First-principles data

compound; symmetry; case; method; remark; result; measured
Ga6AlAs6Sb; Cm; -1.6% biaxial strain in the (001) plane; GGA-PBEsol; -; cell volume per atom 23.3 Å³ per atom; -
W3V2Nb; Cmmm; -; LDA; -; "calculated density 13.98 g/cm³; mean NN distance 2.608 angstrom; cell length a 3.102 angstrom; b 4.424 angstrom; c 12.92 angstrom; average distance from the Nb site to its 14 nearest neighbors 2.924 angstrom"; -
face-centered cubic molybdenum; -; -; WC; -; "N(E) within ~0.2 eV of E_F 1.270 states/eV per atom; avg. Fermi velocity v_F 5.402 10⁵ m/s"; -
ordered WSe1.25Te0.75; Cm; -; r2SCAN+rVV10; -; theoretical minimum direct band gap 1.112 eV; -
diindium trisulfide; R-3m; -; PBE+D3(BJ); -; cell volume per atom 22.1 Å³ per atom; In2S3 (R-3c): volume 21.83 Å³/atom (diffraction)
γ-Si3N4; Fd-3m; -; LDA; -; "calculated density 4.091 g/cm³; mean NN distance 1.794 angstrom; cell length a 7.694 angstrom; shortest interatomic distance involving Si 1.765 angstrom"; density 4.03 g/cm³ (γ, spinel), a = 7.8 Å (γ, powder, X-ray diffraction)
Zn3Ni3Ge2; Pmm2; +2.25% [001]/[010] shear strain; r²SCAN; -; "mean NN distance 2.488 angstrom; shortest Ni nearest-neighbour distance 2.451 angstrom; distance from nickel to the furthest atom in its first coordination sphere 2.783 angstrom"; -
CaNa; P4/mmm; -; r²SCAN; -; N(E) within ~0.2 eV of E_F 0.718 states/eV per atom; -
2H-carborundum; P63mc; +0.75% [1-100]/[0001] shear strain; GGA-PBEsol; -; theoretical minimum direct band gap 3.848 eV; unstrained SiC (3C, F-43m): smallest direct gap 6.0 eV (298 K)
SnHfO4; P-4m2; with the lattice vectors of HfTiO4; GGA-PBE; -; theoretical minimum direct band gap 2.490 eV; -
TiCoGa5; P4/mmm; -2% uniaxial strain along [001]; rev-vdW-DF2; -; cell volume per atom 15.2 Å³ per atom; -
ordered Cd0.5Zn0.5Te; P3m1; -; GGA-PBE; -; "direction-averaged hole mass m_h (harmonic mean) 0.182 mₑ; polycrystalline shear modulus in the Voigt-Reuss-Hill approximation 15.20 GPa; Young's modulus (Voigt–Reuss–Hill average) 40.24 GPa; c11 57.09 GPa; c12 30.51 GPa"; -
InCoNi2Sb; P3m1; -; MACE-MPA-0 (machine-learned potential); -; "polycrystalline shear modulus in the Voigt-Reuss-Hill approximation 51.33 GPa; Young's modulus (Voigt–Reuss–Hill average) 134.5 GPa; c11 197.0 GPa; c12 117.7 GPa; c13 58.39 GPa; c33 204.2 GPa"; -
KAlSiO4; P31c; -3% biaxial strain in the (0001) plane, other dimensions held; AM05; -; average electron effective mass 0.49 mₑ; -
MgSO; R3m; -; GGA-PBEsol; -; cell volume per atom 14.5 Å³ per atom; -
Ga6PAs5; P3m1; -; GGA-PBEsol; -; "c13 33.81 GPa; c33 148.9 GPa; c44 39.83 GPa; VRH Poisson's ratio 0.242; Vickers hardness H_V from an empirical formula 6.781 GPa; polycrystalline P-wave velocity 5.073 km s⁻¹"; -
ordered Si0.5Ge0.5; P-6m2; under biaxial strain of -1.5% in the (10-10) plane; GGA-PBEsol; without LO-TO splitting; maximum zone-center phonon frequency (no LO-TO splitting) 477 cm^-1; Si0.5Ge0.5 (diamond-type random alloy, Fd-3m): highest zone-centre phonon 490 cm⁻¹ (film, 300 K, Raman scattering)
ordered Zr0.5Ti0.5O2; P21/m; at a pressure of 9 GPa; r²SCAN; -; theoretical minimum direct band gap 3.321 eV; Zr0.5Ti0.5O2 (alloy, Pbcn) at ambient pressure: band gap 3.65 eV (diffuse reflectance at room temperature)
Sn3SiO8; Pmmm; -; PET-OMat-S (machine-learned potential); -; cell volume per atom 11.5 Å³ per atom; -
hcp Au; P63/mmc; -1.6% biaxial strain in the (11-20) plane; GGA-PBE; -; "cell length a 2.906 angstrom; c 4.795 angstrom; calculated density 18.28 g/cm³; mean NN distance 2.906 angstrom; shortest Au nearest-neighbour distance 2.906 angstrom; distance from gold to the furthest atom in its first coordination sphere 2.998 angstrom"; "unstrained Au (P63/mmc): a = 2.9, c = 4.88 Å (diffraction); unstrained Au (fc cubic, Fm-3m): density 19.3 g/cm³ (293 K)"
Al3NPAs; P3m1; -; revPBE; -; enthalpy of formation -0.50 eV per atom; -
CuMgS2; C2/m; -; GGA-PBEsol; -; "N(E) within ~0.2 eV of E_F 0.416 states/eV per atom; avg. Fermi velocity v_F 4.574 10⁵ m/s"; -
Al4InBN6; P3m1; -; GGA-PBEsol; -; average electron effective mass 0.46 mₑ; -
GaInAu2O4; C2/m; [001] axis strained uniaxially by -1%; GGA-PBEsol; -; cell volume per atom 13.2 Å³ per atom; -